Calculated properties

Crystal & Symmetry & System & Functional & Calculated E$_{gap}$ [eV] & observed \\
\hline
(1 1 0) zinc-blende titanium carbide surface & - & 6.7 Å thin film & DFT-HSE06 & 0.98 & - \\
tetragonal copper(I) tetraiodomercurate(II) & - & (1 0 1) slab, 10.8 Å thin film & DFT (LDA) & 1.30 & Cu2HgI4 (I-42m): band gap 1.96 eV (film, optical measurement) \\
boron nitride (BN) & #187 & nanosheet, 1L & GLLB-SC & 7.89 & BN (P-6m2): optical gap 5.83 eV (film, 1 layer, UV-vis absorption) \\
SrSi2 & P4132 & (001) surface, 9.7 Å film & revTPSS & 0.00 & bulk SrSi2 (SrSi2 type, P4332): band gap 0.04 eV (thermal gap from carrier density at 180-300 K, Hall carrier density) \\
YH2F & P6/mmm & - & DFT-r2SCAN & 1.68 & - \\
pilsenite (Bi4Te3) & R-3m & (11-20) surface, 8.9 Å film & DFT-PBE & 0.17 & - \\
(11$\bar{2}$0) ferroelectric lithium niobate surface & #161 & 10.3 Å thin film & DFT-PBEsol & 3.11 & bulk LiNbO3 (R3c): band gap 4.19 eV (ultraviolet reflectivity) \\
Li2CuVS4 & P-42m & - & BLYP & 1.20 & - \\
(1 1 0) zinc-blende Si$_{0.5}$Sn$_{0.5}$ surface & - & 8.6 Å thick hydrogen-passivated film & HSE06@PBE & 1.73 & - \\
β-silicon carbide & - & - & MS2 & 1.67 & band gap 2.2 eV (β (cubic, diamond-type)) \\
(1 0 0) Mg$_{4}$PdZn surface & #12 & 15.1 Å thin film & DFT-PBEsol & 0.00 & - \\
(1 0 0) InAl$_{2}$P$_{2}$As surface & #44 & 6.0 Å thin film & DFT-PBEsol & 0.44 & - \\
ordered PbSe$_{0.25}$S$_{0.75}$ & - & nanosheet & HSE06@PBE & 2.10 & - \\
(0 1 0) ordered In$_{0.8}$Ga$_{0.2}$P$_{0.8}$As$_{0.2}$ surface & #8 & 6.2 Å thin film & DFT-PBEsol & 0.51 & - \\
RbAlF4 & P4/mbm & - & PBE0 & 10.17 & - \\
Janus SnSSe & - & - & DFT-PBE & 0.75 & SnSSe (alloy, P-3m1): band gap 1.59 eV (nanostructure, diffuse reflectance) \\
La4Pt4Bi3Sb & P-43m & - & PBEsol0 & 0.63 & - \\
LiTiO$_{2}$ & #123 & - & DFT-PBE & 0.00 & - \\
BiInSe$_{3}$ & #160 & nanosheet, 3 layers thick & PBE+D3(BJ) & 0.56 & BiInSe3 (alloy, R-3m): band gap 0.85 eV (film, optical) \\
(0 0 1) NaBiSe$_{2}$ surface & #227 & 6.0 Å thin film & HSE06@PBE & 2.30 & - \\
(0 1 0) double perovskite MgLa$_{2}$TiO$_{6}$ surface & - & 8.5 Å thin film & DFT (LDA) & 2.95 & - \\
CoNiSi4 & R-3m & (11-20) surface, 3.8 Å film & revPBE & 0.00 & - \\
CuAgI$_{2}$ & #115 & - & DFT-r2SCAN & 1.57 & - \\
Zr$_{2}$TiSnS$_{5}$Se$_{3}$ & - & nanosheet & DFT-r2SCAN & 0.20 & - \\
(11$\bar{2}$0) GaAl$_{2}$As$_{2}$P surface & #156 & 5.9 Å thin film & DFT-r2SCAN & 0.70 & - \\
ordered K$_{0.5}$Na$_{1.5}$TeO$_{3}$ & #147 & - & DFT-HSE06 & 4.77 & - \\
ordered In$_{0.2}$Al$_{0.2}$Ga$_{0.6}$Sb & #6 & - & DFT-PBEsol & 0.00 & - \\
ordered K$_{0.5}$Na$_{0.5}$HSe & #6 & - & mBJ & 4.31 & - \\
zinc-blende boron phosphide & - & - & GW (G0W0 from PBE) & 1.81 & band gap 2.0 eV (zinc blende) \\
Al2PAs & Cm & (010) surface, 11.9 Å film & PBE0@PBE & 2.46 & - \\
(1 0 0) ordered Ge$_{0.5}$Si$_{0.5}$O$_{2}$ surface & #113 & 6.5 Å thin film & DFT-PBEsol & 2.71 & - \\
(0 0 1) MgHf$_{2}$O$_{5}$ surface & #63 & 10.4 Å thin film & HSE06@PBE & 5.16 & - \\